Simulation summary

PET-OMAD-S (machine-learned potential) predicts that alpha-TeO2 (biaxially strained by +3% in the (100) plane, cell otherwise fixed) has an energy relative to the unstrained cell of 9.860 meV/atom and a mean in-plane stress, positive in tension of 3.183 GPa.
DFT (PBEsol) predicts that In3GaP3As (R3m) (-2% biaxial strain in the (0001) plane) (remark: doubtful: the gap is so narrow that the bands may be crossed or inverted) has a theoretical band gap of 0.10 eV.
DFT (PBE) gives tetragonal In2HgS4 (P-42m) a shear modulus (Hill average) of 16.46 GPa, a Young's modulus (Hill average) of 42.04 GPa, an elastic constant C11 of 46.16 GPa, an elastic constant C12 of 30.82 GPa and an elastic constant C13 of 22.49 GPa.
DFT (PBE) predicts that PbCl2 (Fm-3m) has a volume of 29.3 Å³/atom. In experiments on PbCl2 (Pnma), the volume is 25.91 Å³/atom (diffraction).
r2SCAN meta-GGA predicts that ScInO3 (R32) has a hole mass (harmonic mean over directions) of 1.413 m_e, a shear modulus (Hill average) of 75.48 GPa, a Young's modulus (Hill average) of 199.2 GPa, an elastic constant C11 of 308.1 GPa and an elastic constant C12 of 157.7 GPa.
r2SCAN meta-GGA predicts that hexagonal GeO2 (P6_422) has a theoretical smallest direct gap of 4.104 eV. As measured, GeO2 (rutile, P42/mnm) has a band gap of 4.6 eV.
DFT-LDA predicts that CuAu-ordered Al0.5Ga0.5As has a hole mass (harmonic mean over directions) of 0.153 m_e.
HSE06 hybrid DFT predicts that Li5NCl2 (R-3m) (-1.5% uniaxial strain along [1-100]) has a theoretical band gap of 3.10 eV.